Crystal	Space group	System	experiment	Method	Remark	Result
CaTlInN2	Cm	-	-	PBEsol	-	theoretical band gap Eg 0.27 eV
NaIO2Cl2	Cmcm	-	-	PBEsol	-	enthalpy of formation -0.85 eV atom⁻¹
tin(IV) sulfide (SnS2)	-	2D sheet, +1% equibiaxial in-plane strain	-	PBE+D3	-	theoretical direct band gap 1.902 eV
ordered Mg0.5Zn0.5O	C2/m	uniaxial [010] strain of +3%	Mg0.5Zn0.5O (alloy, P63mc): band gap 4.5 eV (film)	r²SCAN+D3(BJ)-ATM	-	theoretical direct band gap 2.625 eV
PtMnSb	I-4m2	-	-	PBE	not the ground state	enthalpy of formation -0.32 eV atom⁻¹
SiGe9	Imm2	-	-	PBE	-	mean atomic volume 23.6 Å³ per atom
MnSe2O6	P21/c	-1.5% uniaxial strain along [001]	-	LAK	-	direction-averaged hole mass mh (harmonic mean) 2.584 m_e; largest local spin magnetic moment μ_spin 2.888 Bohr magnetons
ZnSnPAs	I212121	ε_biax = -3% in the (001) plane	-	PBE	-	theoretical direct band gap 0.166 eV
In2Ga2AlP5	R3m	-	-	PBEsol	-	mean atomic volume 22.2 Å³ per atom
MnFeBr4	-	2D sheet	-	PBEsol	-	unit-cell edge length a 3.713 Å; length of lattice vector b 6.477 Å; mean distance to the closest neighbouring atom 2.601 Å; separation of the outermost nuclei along the surface normal 3.002 Å
CoNi4Cu5	P-6m2	-	-	EAM (force field)	-	mean atomic volume 11.5 Å³ per atom
B2 AuCd	Pm-3m	-	AuCd (trigonal, P31m): density 14.02 g/cm³ (298 K, X-ray density, X-ray diffraction)	PBEsol	doubtful	crystal density 14.06 g/cm^3